DFT-r2SCAN gives CoPdNi4 (space group C2/m, no. 12) a mean atomic volume of 11.4 Å3/atom.
DFT-PBEsol predicts that Ir3Co (space group I4/mmm, no. 139) has a density of states within about 0.2 eV of the Fermi energy of 1.212 states/eV per atom, an average v_F of 4.246 10⁵ m/s, a spin polarization P close to the Fermi level of 2.21 %, a highest spin moment of any atom of 0.993 μ_B and a local orbital moment on the most magnetic species of 0.006 μ_B.
DFT-PBEsol predicts that NaPrRuH6 (space group F-43m, no. 216) has a density of states within about 0.4 eV of the Fermi energy of 0.703 states/eV per atom, a spin polarization P close to the Fermi level of 99.99 % and a highest spin moment of any atom of 1.909 μ_B.
PBEsol+DMFT gives full-Heusler Co2FeSi ([111] axis strained by +3%, remaining dimensions unchanged) a theoretical VBM–CBM gap of 0.00 eV.
RS-DDH predicts that C5H4F2OS2 (space group C2/c, no. 15) (+0.5% (100) biaxial strain) has a theoretical min. direct gap of 6.380 eV.
DFT-HSE06 gives ZrPdAuIn (space group F-43m, no. 216) (+1% (111) biaxial strain) a theoretical VBM–CBM gap of 0.00 eV.
PBE0@PBE predicts that CsO4Cl (space group P42/nmc, no. 137) has a theoretical min. direct gap of 8.466 eV.
DFT-PBEsol predicts that Mo2Co5Ir (space group Amm2, no. 38) has an E_form of -0.14 eV atom⁻¹.
DFT-r2SCAN predicts that a two-dimensional structure of MoTe2 (+0.8% in-plane biaxial strain) has a density of states within about 0.2 eV of the Fermi energy of 0.145 states/eV per atom, a strain energy of 1.614 meV atom⁻¹ and an avg. in-plane σ_2D (tension > 0) of 0.957 N/m.
TASK predicts that Na2ZnSiSe4 (space group I-4) (at 2 GPa) has a CBM effective mass of 1.50 m0.
rev-vdW-DF2 predicts that WS2 (space group P-6m2, no. 187) has a mean atomic volume of 19.7 Å3/atom. As measured, WS2 (R3m) has a volume of 17.74 Å³/atom (diffraction).
LDA (VWN) predicts that AlB2 (space group P6/mmm, no. 191) (+2% uniaxial strain parallel to [1-100]) has a theoretical VBM–CBM gap of 0.00 eV.
DFT-PBEsol predicts that LaIrH6 (space group R-3m) (on the lattice of LaCrH6) has a ⟨d_NN⟩ of 1.773 Å and a mean distance between the iridium site and the 6 closest atoms of 1.663 Å.
PBEsol+DMFT gives PtPdSi2 (space group Fm-3m) a largest long-lived d-shell local moment in the paramagnetic state of 0.011 μ_B, an instantaneous d-shell moment (maximum over sites) of 0.736 μ_B and a quasi-particle mass in units of the bare band mass of 1.004.
r²SCAN+rVV10 predicts that naphthalene (C10H8) (at 0.5 gigapascals) has a mean atomic volume of 8.7 Å3/atom. In experiments on C10H8 (P21/c) at ambient pressure, the volume is 9.50 Å³/atom (80 K, diffraction).
RPA@r²SCAN predicts that Zn2GaPN4 (space group I-4, no. 82) (remark: doubtful: it includes the strain energy of another functional's geometry) has an E_form of -0.54 eV atom⁻¹.
GAM predicts that Sn3Ge (space group I-42d, no. 122) has an E_form of 0.23 eV atom⁻¹.
DFT-PBEsol predicts that CaPt2GaPb (space group P4/nmm, no. 129) (-0.8% (001) biaxial strain) has a mean atomic volume of 20.5 Å3/atom.
LAK gives Cu3Ag (space group P63/mmc) a density of states within about 0.2 eV of the Fermi energy of 0.304 states/eV per atom.
SevenNet-l3i5 (machine-learned potential) gives Heusler Ni2CuSn (+1.5% uniaxial strain parallel to [001]) a mean atomic volume of 13.3 Å3/atom. Experimentally, unstrained Ni2CuSn (Fm-3m) has a volume of 13.05 Å³/atom (diffraction).
PBEsol+DMFT predicts that MnCoGe (space group Pnma, no. 62) has a theoretical VBM–CBM gap of 0.00 eV.
DFT-PBEsol gives kyanite (Al2SiO5) a mean atomic volume of 9.2 Å3/atom. When Al2SiO5 (P-1) is measured, the volume is 9.13 Å³/atom (diffraction).
DFT-PBEsol gives HfGa2 (space group Cmcm, no. 63) an E_form of -0.42 eV atom⁻¹.
DFT (LDA) gives ZrNi2Sb2 (space group I4/mmm, no. 139) a mean atomic volume of 17.2 Å3/atom.
DFT (LDA) gives Mn2MoS2Se4 (space group P3m1, no. 156) a density of states within about 0.2 eV of the Fermi energy of 0.514 states/eV per atom, a spin polarization P close to the Fermi level of 69.62 % and a highest spin moment of any atom of 1.298 μ_B.
vdW-DF2 predicts that TaSn2PtTe8 (space group P3m1, no. 156) has a theoretical VBM–CBM gap of 0.00 eV.
DFT-r2SCAN predicts that In3Ga4SbAs6 (space group Cm) has a mean atomic volume of 25.9 Å3/atom.
HSE06+D3(BJ) gives SnPt2S2Se4 (space group P3m1, no. 156) (+1.5% uniaxial strain parallel to [0001]) a mean atomic volume of 20.4 Å3/atom.
MS-PBEl gives Ti3RuCoCu (space group I4/mmm, no. 139) (I4/mmm ordered phase, 100% dissimilar pairs) a total magnetic moment per atom of 0.10 Bohr magnetons per atom.
DFT-PBEsol predicts that Zr4O2SbS (space group P-6m2) has an E_form of -1.77 eV atom⁻¹.
AM05 gives Nb6GaBi (space group Pm-3, no. 200) (remark: doubtful: it includes the strain energy of another functional's geometry) an E_form of -0.06 eV atom⁻¹.
DFT-r2SCAN gives TiSnTaS6 (space group R3, no. 146) a density of states within about 0.2 eV of the Fermi energy of 0.199 states/eV per atom.